First-principles data

TiMo (space group Cmmm) was studied in PBEsol+SOC, where its near-Fermi-level density of states (DOS, window half-width ≈ 0.2 eV) equals 1.071 states/eV per atom and its Fermi velocity averaged over the Fermi surface equals 4.842 10⁵ m/s.
Within DFT-LDA, trigonal AuCuSn2 (space group P-3m1, no. 164) is found to have a near-Fermi-level density of states (DOS, window half-width ≈ 0.2 eV) of 0.323 states/eV per atom.
hexagonal RuSe2 (ruthenium diselenide) (space group P6_3/mmc, no. 194) was studied in DFT-LDA, where its near-Fermi-level density of states (DOS, window half-width ≈ 0.2 eV) equals 1.015 states/eV per atom, its G_VRH equals 18.77 GPa, its E_VRH equals 51.30 GPa and its Voigt-Reuss-Hill Poisson ratio ν_VRH equals 0.367.
Within r2SCAN meta-GGA, monoclinic AuSb4 (space group C2/c, no. 15) is found to have a near-Fermi-level density of states (DOS, window half-width ≈ 0.2 eV) of 0.461 states/eV per atom.
NdGeSi (space group Imma) (-4.5% biaxial strain in the (001) plane, other dimensions held) was studied in r2SCAN meta-GGA (remark: doubtful), where its near-Fermi-level density of states (DOS, window half-width ≈ 0.2 eV) equals 0.744 states/eV per atom and its spin polarization near EF equals 48.77 %.
tetragonal Li5ScN2Te (space group P4/mmm, no. 123) was studied in DFT (PBEsol) (remark: doubtful), where its near-Fermi-level density of states (DOS, window half-width ≈ 0.2 eV) equals 0.070 states/eV per atom.
Within rVV10, Pt2GeSi (space group Pmc21) (-1.6% uniaxial strain along [100]) is found to have a near-Fermi-level density of states (DOS, window half-width ≈ 0.2 eV) of 0.238 states/eV per atom.
Within DFT (PBEsol), rhombohedral HfMoCN (space group R3m, no. 160) (at the lattice parameters of TiMoCN) is found to have a near-Fermi-level density of states (DOS, window half-width ≈ 0.2 eV) of 0.335 states/eV per atom and a Fermi velocity averaged over the Fermi surface of 5.935 10⁵ m/s.
Within optB88-vdW, monoclinic AuAg7InSn (space group Pm, no. 6) is found to have a near-Fermi-level density of states (DOS, window half-width ≈ 0.2 eV) of 0.308 states/eV per atom.
Within DFT (PBE), rhombohedral AgInTe2 (silver indium telluride) (space group R3m, no. 160) ((11-20) biaxial strain, ε = -0.8%) is found to have a near-Fermi-level density of states (DOS, window half-width ≈ 0.2 eV) of 0.461 states/eV per atom and a Fermi velocity averaged over the Fermi surface of 6.150 10⁵ m/s.
TaMnGe4 (space group C2/m) (+2.4% uniaxial strain along [010]) was studied in DFT (PBEsol), where its near-Fermi-level density of states (DOS, window half-width ≈ 0.2 eV) equals 0.388 states/eV per atom, its spin polarization near EF equals 10.19 %, its largest on-site spin moment equals 1.484 Bohr magnetons, its E_strain equals 4.013 meV per atom and its uniaxial normal stress (compression negative) equals 3.835 GPa.
monoclinic AsB3 (space group Cm, no. 8) was studied in rVV10, where its near-Fermi-level density of states (DOS, window half-width ≈ 0.2 eV) equals 0.281 states/eV per atom and its Fermi velocity averaged over the Fermi surface equals 5.292 10⁵ m/s.
Within DFT (PBEsol), orthorhombic Nb2VN3 (space group Immm, no. 71) is found to have a near-Fermi-level density of states (DOS, window half-width ≈ 0.2 eV) of 0.603 states/eV per atom, a spin polarization near EF of 16.60 % and a largest on-site spin moment of 0.870 Bohr magnetons.
rhombohedral ZrMoCN (space group R3m, no. 160) was studied in DFT (PBE), where its near-Fermi-level density of states (DOS, window half-width ≈ 0.2 eV) equals 0.389 states/eV per atom and its Fermi velocity averaged over the Fermi surface equals 4.828 10⁵ m/s.
tetragonal TiNbO4 (space group P-4m2, no. 115) (under 6 GPa pressure) was studied in DFT (PBE), where its near-Fermi-level density of states (DOS, window half-width ≈ 0.2 eV) equals 0.696 states/eV per atom, its spin polarization near EF equals 88.60 % and its largest on-site spin moment equals 0.364 Bohr magnetons.
Nb2WCN2 (space group Pm) was studied in DFT (PBEsol), where its near-Fermi-level density of states (DOS, window half-width ≈ 0.2 eV) equals 0.188 states/eV per atom.
Within PBEsol+SOC, B1 hafnium nitride is found to have a near-Fermi-level density of states (DOS, window half-width ≈ 0.2 eV) of 0.309 states/eV per atom and a Fermi velocity averaged over the Fermi surface of 10.54 10⁵ m/s.
PbCdS2 (space group P4/mmm) was studied in DFT-LDA, where its near-Fermi-level density of states (DOS, window half-width ≈ 0.2 eV) equals 0.153 states/eV per atom, its Fermi velocity averaged over the Fermi surface equals 6.771 10⁵ m/s, its G_VRH equals 34.54 GPa, its E_VRH equals 89.61 GPa, its elastic constant C11 equals 117.4 GPa and its elastic constant C12 equals 74.53 GPa.
orthorhombic BaCaRu2O6 (space group Imm2, no. 44) was studied in AM05, where its near-Fermi-level density of states (DOS, window half-width ≈ 0.2 eV) equals 0.642 states/eV per atom, its spin polarization near EF equals -2.84 % and its largest on-site spin moment equals 1.036 Bohr magnetons.
Within DFT-LDA, BeAu2SiC2 (space group P-6m2) (on the lattice of BeAg2SiC2) is found to have a near-Fermi-level density of states (DOS, window half-width ≈ 0.2 eV) of 0.367 states/eV per atom.
Within revTPSS, osbornite (titanium nitride) is found to have a near-Fermi-level density of states (DOS, window half-width ≈ 0.2 eV) of 0.409 states/eV per atom and a Fermi velocity averaged over the Fermi surface of 7.236 10⁵ m/s.
fluorite-type platinum dialuminide ((001) biaxial strain, ε = -1%) was studied in RPBE, where its near-Fermi-level density of states (DOS, window half-width ≈ 0.2 eV) equals 0.402 states/eV per atom, its Fermi velocity averaged over the Fermi surface equals 9.788 10⁵ m/s, its E_strain equals 1.365 meV per atom and its half-trace of the in-plane stress tensor (compression negative) equals -1.345 GPa.
B1 mercury telluride was studied in DFT (PBEsol), where its near-Fermi-level density of states (DOS, window half-width ≈ 0.2 eV) equals 0.553 states/eV per atom, its Fermi velocity averaged over the Fermi surface equals 8.906 10⁵ m/s, its G_VRH equals 20.07 GPa, its E_VRH equals 54.21 GPa, its Voigt-Reuss-Hill Poisson ratio ν_VRH equals 0.350 and its polycrystalline longitudinal elastic wave velocity vl equals 2.941 km/s. Measurements on HgTe (F-43m) find a shear modulus of 14.7 GPa, a Young's modulus of 39.4 GPa (290 K, Hill average from single-crystal stiffnesses), a Poisson's ratio of 0.344 (isotropic average of measured elastic constants) and a longitudinal speed of sound of 2.76 km/s (298 K).
monoclinic Cu3Al2 (space group C2/m, no. 12) was studied in RPBE, where its near-Fermi-level density of states (DOS, window half-width ≈ 0.2 eV) equals 0.211 states/eV per atom.
Within revPBE, Sn (space group Pm-3m) is found to have a near-Fermi-level density of states (DOS, window half-width ≈ 0.2 eV) of 0.541 states/eV per atom and a Fermi velocity averaged over the Fermi surface of 13.63 10⁵ m/s.
rhombohedral TaWMoN3 (space group R3, no. 146) ((0001)-plane biaxial strain: +1.5%, cell clamped out of plane) was studied in optB88-vdW, where its near-Fermi-level density of states (DOS, window half-width ≈ 0.2 eV) equals 0.538 states/eV per atom, its E_strain equals 11.07 meV per atom and its half-trace of the in-plane stress tensor (compression negative) equals 11.08 GPa.
Within r2SCAN+rVV10, hexagonal TiAs (titanium arsenide) (space group P6_3/mmc, no. 194) is found to have a near-Fermi-level density of states (DOS, window half-width ≈ 0.2 eV) of 0.468 states/eV per atom.
Within DFT (PBE), trigonal PbVNAs (space group P3m1, no. 156) is found to have a near-Fermi-level density of states (DOS, window half-width ≈ 0.2 eV) of 0.508 states/eV per atom, a Fermi velocity averaged over the Fermi surface of 5.632 10⁵ m/s, a spin polarization near EF of 14.10 % and a largest on-site spin moment of 1.135 Bohr magnetons.
Within DFT-LDA, trigonal Co2NiSi6 (space group P-3m1, no. 164) (under 2 GPa pressure) is found to have a near-Fermi-level density of states (DOS, window half-width ≈ 0.2 eV) of 0.217 states/eV per atom.
Within DFT (PBE), orthorhombic Mn2FeCo (space group Pmmm, no. 47) is found to have a near-Fermi-level density of states (DOS, window half-width ≈ 0.2 eV) of 1.252 states/eV per atom, a Fermi velocity averaged over the Fermi surface of 2.256 10⁵ m/s, a spin polarization near EF of 43.99 % and a largest on-site spin moment of 2.262 Bohr magnetons.
Within DFT (PBE), SnBi (space group I-4m2) (+1.2% biaxial strain in the (100) plane) is found to have a near-Fermi-level density of states (DOS, window half-width ≈ 0.2 eV) of 0.578 states/eV per atom, a Fermi velocity averaged over the Fermi surface of 10.38 10⁵ m/s, an E_strain of 1.869 meV per atom and a half-trace of the in-plane stress tensor (compression negative) of 0.456 GPa.
Within DFT (PBEsol), cubic In (indium) (space group Fm-3m, no. 225) is found to have a near-Fermi-level density of states (DOS, window half-width ≈ 0.2 eV) of 0.485 states/eV per atom.